Calculated properties

Formula	Space group	System	Method	Remark	Computed smallest direct gap [eV]	expt.
NbPtGa	F-43m	+2% uniaxial strain along [001]	r2SCAN0	-	1.759	-
F2 I1 Na1	P6$_3$/mmc	-	DD-r2SCANH+SOC	-	3.528	-
Zr$_2$Sn$_2$PtS$_{10}$ (zirconium tin platinum sulfide)	P$\bar{3}$m1	-	r2SCAN+rVV10	-	1.467	-
Pb5 S1 Se3 Te1	R3m	-	SCAN0	-	1.606	-
LiO	P-6m2	at 4 GPa	HSE06	-	4.398	LiO (P63/mmc) at ambient pressure: optical gap 3.0 eV (powder, 295 K, UV/Vis diffuse reflectance)
Br3 Sb1	P$\bar{1}$	at 2 GPa	TPSSh	-	2.606	-
In2AlGaS4	I-42m	-	rVV10	-	0.235	-
CaTi$_2$O$_5$ (calcium titanium oxide)	Pmmn	-	evGW@r2SCAN	-	6.601	-
Cd1 Cu2 Se4 Si1	Pmn2$_1$	+1% uniaxial strain along [100]	DD-PBE0	-	1.292	-
F2 O1 Se1	P1	-	DD-r2SCANH	-	7.470	-
Cs$_2$LiAuF$_6$ (cesium lithium gold fluoride)	I4/mmm	+2.25% shear strain between [110] and [001]	PBEsol	doubtful: two programs disagree under PBEsol	2.018	-
Cs2SnCl4Br2	C2/m	-	DD-RSH-CAM+SOC	-	5.056	-